First-principles data

formula & space group & case & expt. & method & remark & result \\
\hline
Ca2SrSe3 & P-3m1 & - & - & r2SCAN & - & effective mass of electrons 0.40 m_0 \\
CoFe2Ge & P4/mmm & (100) in-plane biaxial strain of -0.5% & unstrained CoFe2Ge (F-43m): saturation moment per atom 1.35 μB (polycrystal, 5 K, SQUID magnetometry at 5 T) & HISS & - & net magnetization 2.0 Bohr magnetons per atom \\
Os2TiGe & Fm-3m & - & - & r2SCAN & without LO-TO splitting & highest optical phonon frequency at Γ 261 cm⁻¹ \\
Ni2In-type calcium fluoride & - & - & CaF2 (fluorite, Fm-3m): formation enthalpy -1219.6 kJ/mol, or -4.2134 eV/atom (298 K) & AM05 & doubtful: it includes the strain energy of another functional's geometry & E_form -3.7 eV/atom \\